Simulation summary

Task: estimate the DFT-LDA result for ordered In₀.₅Ga₀.₅N (Cm).
Answer: calculated band gap E_g 0.61 eV
Experiment gives In0.5Ga0.5N (alloy, wurtzite, P63mc) a band gap of 1.75 eV (film, 295 K, optical absorption).

Q: What does PBE0 give for Zn2VAsO7 (Cm)?
A: The calculated band gap E_g is 4.93 eV.

Task: estimate the MS2 result for Ga₃InN₃As (P3m1) (+1.2% [0001] uniaxial strain).
Answer: calculated band gap E_g 0.00 eV

Q: What does PBE+rVV10L give for a 2D sheet of MoW₂S₆?
A: The calculated band gap E_g is 1.86 eV.

Task: estimate the HSE06@PBE result for In4SeS3 (P1) (+0.75% biaxial strain in the (001) plane).
Answer: calculated band gap E_g 1.88 eV

Task: estimate the DFT-LDA result for Sn6SiO8 (P63mc).
Answer: calculated band gap E_g 1.68 eV

Task: estimate the GW (G0W0 from PBE) result for AlB2N3 (Cm) (+2% uniaxial strain along [001], other dimensions held).
Answer: calculated band gap E_g 4.10 eV

Q: What does PBE0@PBE give for HfSi₅N₈ (R3̄m)?
A: The calculated band gap E_g is 3.92 eV.

Q: What does PW91 give for LuBiAl2O6 (Fm-3m)?
A: The calculated band gap E_g is 2.51 eV.

Q: What does optB88-vdW give for PdAu3Sn (P3m1)?
A: The calculated band gap E_g is 0.00 eV.

Q: What does HSE06@PBE give for rhombohedral perovskite AlBiO₃ (R3c starting geometry)?
A: The calculated band gap E_g is 4.05 eV.

Task: estimate the HSEsol result for cubic GeTe (Fm-3m).
Answer: calculated band gap E_g 0.35 eV
When GeTe (amorphous) is measured, the optical gap is 0.7 eV (298 K, Tauc gap).

Q: What does DFT-LDA give for ScLi (P4/nmm) (50% unlike-species pairs, P4/nmm ordering)?
A: The calculated band gap E_g is 0.00 eV.

Q: What does DFT (PBEsol) give for ordered Ge₀.₇₅Si₀.₂₅O₂ (P2) (ε_biax = +0.5% in the (001) plane)?
A: The calculated band gap E_g is 2.56 eV.

Q: What does HSE06@PBE give for Ba2In2O5 (Ima2) (+2% uniaxial strain along [100])?
A: The calculated band gap E_g is 2.19 eV.
Experiment gives Ba2In2O5 (Ima2) an optical gap of 2.94 eV (at an unstated temperature, by diffuse reflectance spectroscopy, on a polycrystal).

Q: What does HSE06 hybrid DFT give for ordered In₀.₂₅Ga₀.₂₅Al₀.₅P (P3m1) (40% unlike-species pairs, P3m1 ordering)?
A: The calculated band gap E_g is 1.99 eV.